According to EAM (force field), CoNiCu2 (Pmmm) has a volume of 11.4 Å³ per atom.
At the GGA-PBE level, β-nickel monohydride shows a volume of 6.4 Å³ per atom.
In experiments on Ge (Fd-3m), the volume is 22.63 Å³/atom (298 K, diffraction). According to PET-OMAD-S (machine-learned potential), germanium-IV has a volume of 20.9 Å³ per atom.
According to PET-MAD-S 1.6 (machine-learned potential), monoclinic Al1 As2 Ga1 In1 P1 (#6) has a volume of 23.8 Å³ per atom.
According to MACE-MPA-0 (machine-learned potential), orthorhombic Ni1 Pd1 Si2 (#26) has a volume of 13.4 Å³ per atom.
At the GGA-PBEsol level, orthorhombic Ta1 W1 (#40) shows a volume of 17.0 Å³ per atom.
In the lab, Os (P63/mmc) shows a volume of 13.98 Å³/atom (diffraction). At the GGA-PBE level, Os (Cmcm) shows a volume of 14.3 Å³ per atom.
According to SevenNet-0 (machine-learned potential), orthorhombic C1 N5 Ti6 (#65) has a volume of 9.7 Å³ per atom.
According to rVV10, Ge4S2SeTe (Pm) has a volume of 25.0 Å³ per atom.
At the MACE-MPA-0 (machine-learned potential) level, tetragonal Ce1 H6 Pr1 (#123) shows a volume of 10.1 Å³ per atom.
At the GGA-PBE level, monoclinic Al4 Li3 Na1 O8 (#5) shows a volume of 11.4 Å³ per atom.
According to PET-MAD-S 1.6+D3(BJ) (machine-learned potential), triclinic Ga4 S3 Se3 (#1) has a volume of 22.8 Å³ per atom.
According to MACE-MPA-0 (machine-learned potential), orthorhombic S4 Sn1 Ti1 (#74) has a volume of 22.2 Å³ per atom.
At the GGA-PBEsol level, tetragonal C2 Hf1 Zr1 (#123) shows a volume of 12.5 Å³ per atom.
At the PET-OMat-S (machine-learned potential) level, AgCrTe2 (P-3m1) shows a volume of 24.1 Å³ per atom.
At the SevenNet-0 (machine-learned potential) level, tetragonal Ir1 Pt4 (#87) shows a volume of 15.5 Å³ per atom.